Relaxed structures from a DFT study of Sn on Se's site in Sb2Se3 (Pnma)

They can include metastable forms and reference structures, such as a clean host or a free molecule. Learned potentials proposed many of the starting structures, and made any amorphous part.

A periodic cell (Sb24Se35Sn, charge -2), relaxed in r2SCAN+rVV10 with forces of up to 0.12 eV/Å left:
60
Lattice="0 0 -11.609 0 -11.9659 0 -12.0115 0 0" pbc="T T T"
Sb -4.264 -8.948 -11.189
Sb -4.194 -4.967 -11.203
Sb -4.278 -0.997 -11.187
Se -10.541 -5.043 -11.1
Se -10.451 -9.067 -10.991
Se -10.456 -1.008 -10.973
Se -6.669 -4.988 -10.165
Se -6.653 -8.986 -10.146
Se -6.665 -0.985 -10.136
Sb -11.651 -7.035 -9.638
Sb -11.617 -3.012 -9.625
Sb -11.582 -11.003 -9.506
Se -3.448 -10.964 -9.384
Se -3.516 -6.963 -9.366
Se -3.514 -2.99 -9.368
Se -9.464 -6.956 -8.179
Se -9.437 -3.071 -8.169
Se -9.465 -10.986 -7.938
Sb -5.605 -10.932 -7.799
Sb -5.707 -6.936 -7.806
Sb -5.713 -2.97 -7.825
Se -0.621 -4.997 -7.352
Se -0.574 -8.985 -7.26
Se -0.57 -1.001 -7.256
Se -4.461 -8.89 -6.479
Sb -10.188 -5.011 -6.454
Se -4.509 -4.947 -6.469
Se -4.476 -1.005 -6.479
Sb -10.264 -9.032 -6.038
Sb -10.272 -0.98 -6.022
Sb -1.862 -10.951 -5.37
Sb -1.713 -2.982 -5.358
Sb -1.707 -6.967 -5.345
Se -7.466 -11 -5.209
Se -7.55 -7.007 -5.182
Se -7.57 -3.03 -5.184
Se -11.344 -6.963 -4.308
Se -11.351 -3.033 -4.326
Sn -11.301 -10.978 -4.122
Sb -6.352 -5.009 -3.854
Sb -6.346 -8.993 -3.816
Sb -6.367 -1.046 -3.815
Se -2.533 -4.976 -3.588
Se -2.543 -1.032 -3.558
Se -2.517 -8.934 -3.548
Se -8.534 -8.977 -2.283
Se -8.528 -4.994 -2.266
Se -8.554 -1.006 -2.277
Sb -0.292 -9.012 -2.023
Sb -0.342 -0.935 -2.022
Sb -0.432 -4.949 -1.828
Se -5.382 -10.97 -1.53
Se -5.367 -6.99 -1.514
Se -5.382 -2.983 -1.502
Se -1.509 -10.946 -0.648
Se -1.648 -6.866 -0.559
Sb -7.781 -10.976 -0.482
Se -1.648 -3.008 -0.547
Sb -7.743 -6.955 -0.427
Sb -7.766 -3.037 -0.427

A periodic cell (Sb24Se35Sn), relaxed in r2SCAN+rVV10 with forces of up to 0.12 eV/Å left:
60
Lattice="0 0 -11.609 0 -11.9659 0 -12.0115 0 0" pbc="T T T"
Sb -4.297 -8.978 -11.16
Sb -4.253 -5.021 -11.168
Sb -4.292 -1.018 -11.154
Se -10.51 -9.06 -11.093
Se -10.46 -5.042 -11.003
Se -10.411 -1.038 -10.785
Se -6.671 -9.012 -10.121
Se -6.68 -5.002 -10.142
Se -6.672 -1.028 -10.113
Sb -11.796 -6.998 -9.875
Sb -11.692 -10.916 -9.568
Sb -11.659 -3.081 -9.46
Se -3.48 -10.994 -9.36
Se -3.546 -6.988 -9.361
Se -3.475 -3.007 -9.356
Se -9.495 -10.918 -8.066
Se -9.569 -7.08 -8.138
Se -9.434 -3.125 -8.083
Sb -5.636 -10.974 -7.767
Sb -5.741 -6.925 -7.769
Sb -5.644 -2.969 -7.77
Se -0.781 -8.858 -7.504
Se -0.643 -4.976 -7.313
Se -0.518 -0.977 -7.316
Sb -10.415 -8.933 -6.455
Se -4.521 -8.911 -6.465
Se -4.481 -4.979 -6.427
Se -4.438 -1.004 -6.409
Sb -10.254 -5.037 -6.278
Sb -10.171 -1.007 -6.141
Sb -1.877 -10.617 -5.616
Sb -1.601 -2.806 -5.42
Se -7.544 -11.022 -5.2
Se -7.572 -7.042 -5.189
Sb -1.821 -6.782 -5.216
Se -7.544 -3.047 -5.192
Se -11.214 -3.032 -4.429
Se -11.424 -6.989 -4.295
Sn -11.521 -11.216 -4.097
Sb -6.384 -9.025 -3.813
Sb -6.38 -5.045 -3.828
Sb -6.369 -1.04 -3.835
Se -1.918 -0.723 -3.673
Se -2.595 -8.911 -3.563
Se -2.486 -4.826 -3.51
Se -8.567 -9.004 -2.277
Se -8.552 -5.021 -2.262
Se -8.548 -1.033 -2.273
Sb -0.329 -9.139 -2.068
Sb -0.325 -4.948 -1.897
Se -5.379 -10.991 -1.527
Se -5.374 -7.015 -1.504
Se -5.367 -3.013 -1.534
Sb -0.014 -1.02 -1.471
Se -1.515 -11.027 -0.568
Se -1.6 -6.774 -0.563
Se -1.541 -2.951 -0.561
Sb -7.766 -10.997 -0.484
Sb -7.758 -6.994 -0.436
Sb -7.727 -3.048 -0.449

A periodic cell (Sb24Se35Sn, charge -1, atomic moments summing to 0.6 μB), relaxed in r2SCAN+rVV10:
60
Lattice="0 0 -11.609 0 -11.9659 0 -12.0115 0 0" pbc="T T T"
Sb -4.287 -8.944 -11.174
Sb -4.243 -4.964 -11.201
Sb -4.294 -0.987 -11.179
Se -10.492 -9.035 -10.997
Se -10.498 -5.052 -11.031
Se -10.466 -1.038 -10.953
Se -6.682 -4.993 -10.178
Se -6.67 -8.981 -10.138
Se -6.674 -0.994 -10.134
Sb -11.641 -11.006 -9.553
Sb -11.702 -7.024 -9.649
Sb -11.649 -3.027 -9.606
Se -3.459 -10.965 -9.385
Se -3.508 -6.958 -9.378
Se -3.505 -2.994 -9.378
Se -9.508 -6.968 -8.129
Se -9.468 -3.089 -8.11
Se -9.451 -10.977 -8.049
Sb -5.604 -10.935 -7.784
Sb -5.682 -6.937 -7.781
Sb -5.679 -2.964 -7.795
Se -0.607 -9.005 -7.313
Se -0.649 -4.994 -7.295
Se -0.566 -0.974 -7.288
Se -4.448 -8.897 -6.47
Se -4.446 -0.998 -6.47
Se -4.479 -4.95 -6.447
Sb -10.246 -5.015 -6.323
Sb -10.248 -9.03 -6.238
Sb -10.212 -0.978 -6.182
Sb -1.695 -2.945 -5.353
Sb -1.827 -10.927 -5.314
Sb -1.721 -6.956 -5.33
Se -7.466 -11.007 -5.229
Se -7.549 -7.008 -5.199
Se -7.553 -3.024 -5.193
Se -11.312 -2.977 -4.35
Se -11.346 -7.02 -4.321
Sn -11.203 -10.991 -4.102
Sb -6.37 -8.995 -3.816
Sb -6.364 -5.012 -3.847
Sb -6.367 -1.037 -3.814
Se -2.467 -4.96 -3.58
Se -2.546 -8.94 -3.517
Se -2.51 -1.008 -3.524
Se -8.559 -8.985 -2.289
Se -8.547 -4.995 -2.279
Se -8.557 -1.008 -2.282
Sb -0.35 -9.019 -1.957
Sb -0.336 -4.958 -1.883
Sb -0.349 -0.93 -1.921
Se -5.397 -10.97 -1.528
Se -5.378 -6.994 -1.531
Se -5.386 -2.987 -1.517
Se -1.559 -10.95 -0.592
Se -1.582 -6.866 -0.596
Se -1.587 -3.04 -0.574
Sb -7.788 -10.981 -0.484
Sb -7.753 -6.961 -0.443
Sb -7.766 -3.037 -0.443

A periodic cell (Sb24Se35Sn, charge +2), relaxed in r2SCAN+rVV10:
60
Lattice="0 0 -11.609 0 -11.9659 0 -12.0115 0 0" pbc="T T T"
Sb -4.267 -8.988 -11.199
Sb -4.289 -1.049 -11.21
Sb -4.216 -5.024 -11.105
Se -10.584 -8.959 -11.046
Se -10.538 -1.017 -11.026
Se -10.425 -4.961 -10.927
Se -6.711 -5.036 -10.183
Se -6.654 -9.012 -10.128
Se -6.675 -1.04 -10.127
Sb -11.785 -10.955 -9.727
Sb -11.758 -6.978 -9.668
Sb -11.729 -2.996 -9.683
Se -3.432 -11.014 -9.417
Se -3.53 -6.995 -9.357
Se -3.526 -3.037 -9.366
Se -9.551 -10.962 -8.209
Se -9.537 -2.971 -8.052
Se -9.549 -7.028 -8.049
Sb -5.55 -10.966 -7.872
Sb -5.683 -2.995 -7.654
Sb -5.7 -6.983 -7.643
Se -0.794 -8.924 -7.476
Se -0.687 -4.946 -7.252
Se -0.749 -0.926 -7.342
Sb -10.45 -8.999 -6.504
Sb -10.35 -1.005 -6.472
Se -4.445 -8.977 -6.434
Se -4.449 -4.989 -6.383
Se -4.454 -0.992 -6.424
Sb -10.356 -4.993 -6.139
Sb -1.81 -6.86 -5.355
Sb -1.756 -2.861 -5.389
Se -7.472 -11.059 -5.249
Sb -1.619 -10.839 -5.215
Se -7.539 -7.048 -5.194
Se -7.526 -3.055 -5.177
Se -11.366 -2.928 -4.362
Se -11.422 -6.996 -4.326
Sn -9.812 -11.024 -3.771
Sb -6.346 -8.999 -3.787
Sb -6.384 -5.053 -3.792
Sb -6.316 -1.114 -3.766
Se -2.489 -0.894 -3.56
Se -2.619 -8.916 -3.539
Se -2.494 -4.915 -3.544
Se -8.591 -9.006 -2.284
Se -8.548 -1.049 -2.261
Se -8.569 -5.041 -2.24
Sb -0.297 -4.949 -2.061
Sb -0.466 -8.957 -2.023
Sb -0.387 -0.932 -1.922
Se -5.392 -11.001 -1.494
Se -5.396 -7.047 -1.549
Se -5.409 -3.025 -1.539
Se -1.628 -10.926 -0.622
Se -1.494 -6.89 -0.628
Se -1.525 -2.954 -0.65
Sb -7.718 -6.938 -0.377
Sb -7.74 -3.145 -0.369
Sb -7.706 -11.021 -0.302

A periodic cell (Sb24Se35Sn, charge +1, atomic moments summing to 0.5 μB), relaxed in r2SCAN+rVV10:
60
Lattice="0 0 -11.609 0 -11.9659 0 -12.0115 0 0" pbc="T T T"
Sb -4.291 -8.99 -11.186
Sb -4.305 -1.054 -11.197
Se -10.578 -8.979 -11.058
Sb -4.206 -5.033 -11.147
Se -10.534 -1.012 -10.999
Se -10.434 -4.975 -10.946
Se -6.696 -5.045 -10.195
Se -6.671 -9.024 -10.127
Se -6.687 -1.038 -10.125
Sb -11.78 -10.953 -9.706
Sb -11.762 -6.957 -9.687
Sb -11.737 -3.012 -9.669
Se -3.458 -11.017 -9.397
Se -3.531 -7.004 -9.367
Se -3.518 -3.039 -9.371
Se -9.546 -10.948 -8.19
Se -9.551 -7.003 -8.075
Se -9.526 -2.994 -8.08
Sb -5.58 -10.973 -7.831
Sb -5.694 -6.993 -7.667
Sb -5.674 -3 -7.686
Se -0.769 -8.923 -7.453
Se -0.681 -4.948 -7.267
Se -0.719 -0.914 -7.335
Sb -10.425 -8.992 -6.465
Se -4.437 -8.975 -6.438
Se -4.451 -4.995 -6.398
Sb -10.318 -0.977 -6.437
Se -4.448 -1.012 -6.43
Sb -10.328 -4.968 -6.203
Sb -1.723 -2.845 -5.364
Sb -1.551 -10.822 -5.254
Sb -1.79 -6.875 -5.311
Se -7.503 -11.051 -5.232
Se -7.543 -7.053 -5.202
Se -7.539 -3.062 -5.189
Se -11.33 -2.912 -4.37
Se -11.398 -6.992 -4.322
Sb -6.362 -9.041 -3.81
Sb -6.38 -5.058 -3.816
Sb -6.355 -1.075 -3.798
Sn -10.145 -11.034 -3.717
Se -2.431 -0.871 -3.56
Se -2.564 -8.924 -3.53
Se -2.476 -4.907 -3.539
Se -8.6 -9.028 -2.304
Se -8.56 -5.042 -2.251
Se -8.575 -1.047 -2.272
Sb -0.395 -9.003 -1.979
Sb -0.297 -4.943 -2.008
Sb -0.343 -0.906 -1.873
Se -5.412 -11.009 -1.515
Se -5.384 -7.047 -1.538
Se -5.391 -3.028 -1.529
Se -1.624 -10.932 -0.612
Se -1.512 -6.827 -0.604
Se -1.525 -2.968 -0.627
Sb -7.755 -11.025 -0.376
Sb -7.722 -6.955 -0.398
Sb -7.732 -3.135 -0.386

A periodic cell (Sb24Se35Sn, charge +4), relaxed in r2SCAN+rVV10:
60
Lattice="0 0 -11.609 0 -11.9659 0 -12.0115 0 0" pbc="T T T"
Sb -4.279 -8.935 -11.231
Sb -4.283 -1.018 -11.229
Sb -4.226 -4.972 -11.097
Se -10.566 -8.987 -11.003
Se -10.531 -1.028 -10.996
Se -10.5 -4.994 -10.877
Se -6.716 -5.011 -10.175
Se -6.659 -8.96 -10.123
Se -6.665 -1.005 -10.127
Sb -11.774 -10.985 -9.665
Sb -11.782 -6.977 -9.622
Sb -11.769 -3.009 -9.614
Se -3.474 -10.965 -9.412
Se -3.508 -6.957 -9.367
Se -3.518 -3.002 -9.364
Se -9.509 -10.986 -8.18
Se -9.56 -7.057 -8.071
Se -9.554 -2.953 -8.065
Sb -5.659 -10.938 -7.981
Sb -5.665 -6.934 -7.692
Sb -5.683 -2.972 -7.683
Se -0.724 -9.025 -7.305
Se -0.663 -4.986 -7.302
Se -0.721 -0.914 -7.265
Sb -10.293 -8.996 -6.475
Se -4.535 -8.988 -6.427
Se -4.468 -4.943 -6.385
Sb -10.289 -1.039 -6.423
Se -4.543 -0.922 -6.43
Sb -10.372 -5.002 -6.103
Sb -2.234 -10.926 -5.563
Sb -1.775 -2.94 -5.361
Sb -1.78 -6.955 -5.349
Se -7.512 -11.014 -5.199
Se -7.554 -7.02 -5.196
Se -7.542 -3.014 -5.189
Se -11.368 -2.988 -4.355
Se -11.389 -6.973 -4.323
Sb -6.339 -8.94 -3.772
Sb -6.411 -5.02 -3.824
Sb -6.321 -1.087 -3.769
Sn -9.801 -10.982 -3.747
Se -2.381 -9.066 -3.633
Se -2.358 -0.861 -3.637
Se -2.527 -4.97 -3.543
Se -8.599 -8.996 -2.291
Se -8.563 -0.993 -2.273
Se -8.585 -4.997 -2.22
Sb -0.309 -4.98 -2.13
Sb -0.24 -9.005 -1.821
Sb -0.247 -0.944 -1.797
Se -5.387 -10.968 -1.492
Se -5.419 -7.001 -1.547
Se -5.428 -2.989 -1.524
Se -1.507 -7.008 -0.692
Se -1.536 -2.921 -0.704
Se -1.577 -10.941 -0.585
Sb -7.737 -6.898 -0.372
Sb -7.749 -3.108 -0.363
Sb -7.703 -10.986 -0.301

A periodic cell (Sb24Se35Sn, charge +3, atomic moments summing to 0.5 μB), relaxed in r2SCAN+rVV10:
60
Lattice="0 0 -11.609 0 -11.9659 0 -12.0115 0 0" pbc="T T T"
Sb -4.272 -8.975 -11.212
Sb -4.293 -1.054 -11.223
Sb -4.23 -5.011 -11.092
Se -10.571 -8.963 -11.017
Se -10.533 -1.01 -11.009
Se -10.444 -4.97 -10.913
Se -6.73 -5.045 -10.197
Se -6.661 -9.002 -10.135
Se -6.674 -1.04 -10.128
Sb -11.778 -10.959 -9.692
Sb -11.739 -2.997 -9.655
Sb -11.762 -6.973 -9.637
Se -3.449 -11.004 -9.425
Se -3.526 -6.986 -9.366
Se -3.526 -3.04 -9.369
Se -9.513 -10.963 -8.208
Se -9.538 -7.018 -8.071
Se -9.531 -2.963 -8.066
Sb -5.585 -10.969 -7.916
Sb -5.685 -6.977 -7.635
Sb -5.686 -2.996 -7.646
Se -0.734 -8.939 -7.415
Se -0.664 -4.956 -7.263
Se -0.714 -0.938 -7.331
Sb -10.346 -8.973 -6.518
Sb -10.306 -1.012 -6.474
Se -4.46 -8.999 -6.43
Se -4.441 -4.982 -6.38
Se -4.477 -0.973 -6.431
Sb -10.35 -4.976 -6.114
Sb -1.748 -2.895 -5.382
Sb -1.935 -10.88 -5.316
Sb -1.777 -6.897 -5.342
Se -7.501 -11.051 -5.224
Se -7.527 -7.049 -5.193
Se -7.519 -3.052 -5.185
Se -11.354 -2.946 -4.353
Se -11.389 -6.972 -4.316
Sn -9.802 -11.014 -3.777
Sb -6.328 -8.988 -3.771
Sb -6.38 -5.049 -3.8
Sb -6.316 -1.112 -3.759
Se -2.524 -8.932 -3.526
Se -2.49 -4.93 -3.546
Se -2.458 -0.919 -3.548
Se -8.597 -9.028 -2.304
Se -8.569 -1.023 -2.289
Se -8.573 -5.036 -2.243
Sb -0.277 -4.949 -2.106
Sb -0.343 -8.947 -1.907
Sb -0.315 -0.927 -1.859
Se -5.414 -7.05 -1.564
Se -5.394 -11.004 -1.495
Se -5.433 -3.016 -1.542
Se -1.49 -6.933 -0.661
Se -1.515 -2.924 -0.675
Se -1.591 -10.913 -0.594
Sb -7.729 -6.938 -0.378
Sb -7.759 -3.158 -0.37
Sb -7.706 -11.02 -0.296

A periodic cell (Sb24Se35Sn, charge -2), relaxed in r2SCAN+rVV10 with forces of up to 0.15 eV/Å left:
60
Lattice="0 0 -11.609 0 -11.9659 0 -12.0115 0 0" pbc="T T T"
Sb -4.194 -8.96 -11.152
Sb -4.25 -4.969 -11.17
Sb -4.19 -0.971 -11.148
Se -10.526 -8.974 -11.045
Se -10.495 -5.033 -10.996
Se -10.513 -1.075 -11.02
Se -6.614 -8.988 -10.086
Se -6.645 -4.989 -10.127
Se -6.604 -0.971 -10.087
Sb -11.704 -7.007 -9.683
Sb -11.717 -3.03 -9.69
Sb -11.587 -10.999 -9.549
Se -3.422 -10.958 -9.357
Se -3.478 -6.961 -9.332
Se -3.483 -2.989 -9.332
Sn -9.089 -10.973 -8.193
Se -9.535 -6.944 -8.062
Se -9.53 -3.068 -8.076
Sb -5.725 -10.939 -7.881
Sb -5.665 -6.955 -7.766
Sb -5.668 -2.956 -7.764
Se -0.695 -4.978 -7.293
Se -0.556 -1.006 -7.263
Se -0.579 -8.953 -7.245
Se -4.515 -8.937 -6.448
Se -4.489 -4.95 -6.41
Sb -10.098 -1 -6.361
Se -4.514 -0.985 -6.432
Sb -10.121 -9.024 -6.329
Sb -10.345 -5.005 -6.245
Sb -1.65 -10.95 -5.381
Sb -1.781 -6.992 -5.359
Sb -1.773 -2.933 -5.344
Se -7.506 -11.005 -5.135
Se -7.563 -7.005 -5.141
Se -7.578 -3.031 -5.137
Se -11.329 -10.972 -4.271
Se -11.489 -6.898 -4.192
Se -11.471 -3.047 -4.199
Sb -6.346 -8.995 -3.793
Sb -6.345 -5.023 -3.821
Sb -6.345 -1.049 -3.813
Se -2.547 -8.984 -3.594
Se -2.642 -4.953 -3.551
Se -2.541 -0.957 -3.572
Se -8.525 -8.985 -2.235
Se -8.542 -4.994 -2.237
Se -8.526 -1.002 -2.232
Sb -0.402 -4.96 -2.139
Sb -0.387 -8.952 -1.987
Sb -0.377 -0.958 -1.995
Se -5.349 -10.96 -1.466
Se -5.365 -6.983 -1.478
Se -5.357 -2.99 -1.473
Se -1.595 -10.932 -0.694
Se -1.594 -6.969 -0.636
Se -1.576 -2.921 -0.623
Sb -7.732 -10.987 -0.407
Sb -7.758 -6.992 -0.432
Sb -7.75 -3.014 -0.441

A periodic cell (Sb24Se35Sn), relaxed in r2SCAN+rVV10 with forces of up to 0.10 eV/Å left:
60
Lattice="0 0 -11.609 0 -11.9659 0 -12.0115 0 0" pbc="T T T"
Sb -4.232 -8.937 -11.214
Sb -4.244 -4.956 -11.183
Sb -4.176 -0.962 -11.214
Se -10.592 -8.937 -10.989
Se -10.474 -4.981 -10.956
Se -10.349 -0.849 -10.64
Se -6.614 -8.971 -10.116
Se -6.63 -4.965 -10.131
Se -6.557 -0.976 -10.13
Sb -11.78 -6.915 -9.734
Sb -11.656 -2.962 -9.501
Se -3.413 -10.957 -9.406
Sb -11.777 -10.792 -9.386
Se -3.469 -6.959 -9.37
Se -3.426 -2.978 -9.376
Sn -9.07 -11.39 -8.504
Se -9.603 -6.998 -8.043
Se -9.466 -3.109 -8.012
Sb -5.616 -10.938 -7.888
Sb -5.642 -6.941 -7.814
Sb -5.596 -2.955 -7.8
Se -0.814 -8.961 -7.323
Se -0.67 -4.973 -7.26
Se -0.589 -1.049 -7.255
Se -4.508 -8.93 -6.442
Se -4.469 -4.962 -6.413
Se -4.48 -0.95 -6.426
Sb -10.468 -8.907 -6.294
Sb -10.138 -1.048 -6.327
Sb -10.296 -5.038 -6.223
Sb -1.776 -10.961 -5.284
Sb -1.852 -6.967 -5.306
Sb -1.711 -3.003 -5.349
Se -7.608 -10.983 -5.21
Se -7.593 -7.009 -5.192
Se -7.563 -3.031 -5.184
Se -11.352 -7.101 -4.415
Se -11.395 -11.004 -4.284
Se -11.424 -3.086 -4.15
Sb -6.415 -8.999 -3.854
Sb -6.427 -1.004 -3.866
Sb -6.385 -5.025 -3.828
Se -2.532 -8.969 -3.533
Se -2.502 -5.056 -3.508
Se -2.501 -1.026 -3.506
Se -8.569 -8.973 -2.241
Se -8.558 -4.982 -2.243
Se -8.571 -0.987 -2.236
Sb -0.304 -0.937 -2.079
Sb -0.285 -4.93 -1.969
Sb -0.329 -8.972 -1.871
Se -5.329 -10.959 -1.508
Se -5.372 -6.978 -1.51
Se -5.358 -2.984 -1.526
Se -1.56 -10.957 -0.692
Se -1.578 -6.96 -0.595
Se -1.428 -2.959 -0.613
Sb -7.716 -10.961 -0.462
Sb -7.731 -2.992 -0.465
Sb -7.753 -6.978 -0.441

A periodic cell (Sb24Se35Sn, charge +2), relaxed in r2SCAN+rVV10:
60
Lattice="0 0 -11.609 0 -11.9659 0 -12.0115 0 0" pbc="T T T"
Sb -4.28 -8.919 -11.187
Sb -4.267 -4.935 -11.196
Sb -4.121 -0.938 -11.244
Se -10.566 -9.061 -10.881
Se -10.506 -5.014 -10.88
Se -10.528 -0.945 -10.905
Se -6.511 -0.965 -10.152
Se -6.643 -8.934 -10.104
Se -6.636 -4.936 -10.11
Sb -11.762 -7.036 -9.605
Sb -11.73 -3.018 -9.517
Se -3.403 -10.94 -9.406
Se -3.451 -6.938 -9.373
Se -3.409 -2.944 -9.395
Sb -11.746 -10.944 -9.324
Sn -8.978 -0.136 -8.802
Se -9.534 -7.041 -8.064
Se -9.508 -2.844 -8.03
Sb -5.569 -10.925 -7.865
Sb -5.614 -6.916 -7.817
Sb -5.572 -2.935 -7.828
Se -0.726 -9.001 -7.306
Se -0.603 -4.939 -7.346
Se -0.714 -0.991 -7.184
Se -4.481 -8.921 -6.429
Se -4.453 -4.92 -6.407
Se -4.464 -0.924 -6.413
Sb -10.253 -5.09 -6.282
Sb -10.394 -8.893 -6.213
Sb -10.478 -1.092 -5.882
Sb -1.814 -3.052 -5.357
Sb -1.842 -10.952 -5.323
Sb -1.817 -6.959 -5.28
Se -7.626 -10.969 -5.247
Se -7.577 -6.976 -5.222
Se -7.575 -2.99 -5.214
Se -11.256 -7.017 -4.463
Se -11.366 -3.026 -4.299
Se -11.454 -10.946 -4.23
Sb -6.418 -8.994 -3.902
Sb -6.42 -0.971 -3.893
Sb -6.411 -4.974 -3.832
Se -2.555 -1.059 -3.556
Se -2.464 -8.873 -3.514
Se -2.359 -5.011 -3.484
Se -8.576 -8.934 -2.265
Se -8.573 -0.965 -2.273
Se -8.57 -4.951 -2.236
Sb -0.393 -0.931 -2.052
Sb -0.275 -8.957 -1.826
Sb -0.187 -4.984 -1.718
Se -5.328 -10.933 -1.543
Se -5.377 -6.947 -1.509
Se -5.352 -2.959 -1.539
Se -1.619 -10.918 -0.753
Sb -7.728 -10.918 -0.569
Se -1.532 -6.929 -0.556
Se -1.462 -2.968 -0.585
Sb -7.72 -2.961 -0.472
Sb -7.742 -6.951 -0.433

A periodic cell (Sb24Se35Sn, charge +4), relaxed in r2SCAN+rVV10:
60
Lattice="0 0 -11.609 0 -11.9659 0 -12.0115 0 0" pbc="T T T"
Sb -4.283 -4.987 -11.193
Sb -4.305 -8.981 -11.079
Sb -4.309 -0.987 -11.094
Se -10.555 -9.15 -10.808
Se -10.517 -5.01 -10.84
Se -10.561 -0.874 -10.845
Se -6.699 -5.001 -10.139
Sb -0.274 -10.989 -10.046
Se -6.673 -8.864 -9.975
Se -6.671 -1.137 -9.981
Sn -8.525 -10.988 -9.501
Sb -11.727 -7.018 -9.461
Sb -11.734 -2.994 -9.494
Se -3.478 -3.001 -9.356
Se -3.499 -10.977 -9.301
Se -3.479 -6.979 -9.346
Se -9.479 -7.041 -8.01
Se -9.488 -2.931 -8.033
Sb -5.619 -6.921 -7.722
Sb -5.606 -3.021 -7.72
Sb -5.624 -10.947 -7.58
Se -0.577 -4.979 -7.325
Se -0.629 -0.933 -7.252
Se -0.607 -9.008 -7.238
Sb -10.15 -4.978 -6.368
Se -4.45 -8.918 -6.338
Se -4.404 -4.972 -6.337
Se -4.447 -1.002 -6.346
Sb -10.356 -1.109 -6.065
Sb -10.342 -8.84 -6.017
Sb -1.752 -10.937 -5.37
Se -7.544 -11.017 -5.253
Sb -1.739 -6.906 -5.342
Sb -1.741 -2.994 -5.34
Se -7.559 -7.003 -5.167
Se -7.548 -3.059 -5.171
Se -11.278 -6.977 -4.342
Se -11.277 -2.941 -4.35
Se -11.425 -10.95 -4.196
Sb -6.358 -9 -3.894
Sb -6.356 -1.046 -3.893
Sb -6.362 -5.023 -3.763
Se -2.505 -8.896 -3.543
Se -2.318 -4.961 -3.507
Se -2.501 -1.04 -3.546
Se -8.639 -8.97 -2.358
Se -8.636 -1.029 -2.351
Se -8.576 -5.005 -2.228
Sb -0.329 -8.876 -2.076
Sb -0.312 -1.033 -2.08
Sb -0.216 -4.958 -1.671
Se -5.406 -10.979 -1.517
Se -5.401 -7.013 -1.476
Se -5.401 -2.985 -1.48
Sb -7.867 -10.983 -0.885
Se -1.619 -10.92 -0.786
Se -1.519 -6.937 -0.554
Se -1.492 -2.948 -0.543
Sb -7.765 -6.942 -0.414
Sb -7.769 -3.075 -0.418

A periodic cell (Sb24Se35Sn, charge -1, atomic moments summing to 0.6 μB), relaxed in r2SCAN+rVV10 with forces of up to 0.12 eV/Å left:
60
Lattice="0 0 -11.609 0 -11.9659 0 -12.0115 0 0" pbc="T T T"
Sb -4.202 -8.948 -11.177
Sb -4.231 -4.959 -11.16
Sb -4.19 -0.97 -11.171
Se -10.547 -8.981 -11.005
Se -10.468 -5.021 -10.986
Se -10.463 -0.984 -10.879
Se -6.599 -8.974 -10.092
Se -6.626 -4.977 -10.116
Se -6.586 -0.965 -10.091
Sb -11.777 -6.979 -9.777
Sb -11.698 -3.007 -9.676
Sb -11.72 -10.924 -9.507
Se -3.411 -10.955 -9.369
Se -3.461 -6.957 -9.339
Se -3.453 -2.98 -9.338
Sn -9.08 -11.085 -8.28
Se -9.586 -6.968 -8.066
Se -9.516 -3.101 -8.058
Sb -5.647 -10.931 -7.861
Sb -5.644 -6.951 -7.78
Sb -5.638 -2.951 -7.775
Se -0.693 -8.971 -7.307
Se -0.709 -4.979 -7.253
Se -0.595 -1.019 -7.257
Sb -10.261 -9.015 -6.445
Se -4.499 -8.931 -6.424
Se -4.484 -4.95 -6.4
Sb -10.129 -1.051 -6.394
Se -4.494 -0.967 -6.418
Sb -10.343 -5.04 -6.23
Sb -1.701 -10.954 -5.331
Sb -1.801 -6.965 -5.324
Sb -1.74 -2.959 -5.348
Se -7.562 -10.996 -5.161
Se -7.581 -7.008 -5.162
Se -7.579 -3.026 -5.15
Se -11.441 -6.97 -4.254
Se -11.372 -10.973 -4.244
Se -11.446 -3.054 -4.173
Sb -6.386 -8.994 -3.813
Sb -6.366 -5.025 -3.833
Sb -6.387 -1.027 -3.826
Se -2.556 -8.976 -3.546
Se -2.58 -4.997 -3.53
Se -2.517 -0.986 -3.524
Se -8.546 -8.975 -2.222
Se -8.539 -4.985 -2.227
Se -8.544 -0.992 -2.221
Sb -0.333 -4.96 -2.112
Sb -0.362 -8.982 -2.003
Sb -0.34 -0.957 -2.017
Se -5.337 -10.955 -1.471
Se -5.356 -6.977 -1.485
Se -5.35 -2.98 -1.484
Se -1.57 -10.947 -0.675
Se -1.558 -6.964 -0.625
Se -1.502 -2.957 -0.618
Sb -7.723 -10.971 -0.421
Sb -7.739 -6.978 -0.426
Sb -7.731 -2.998 -0.437
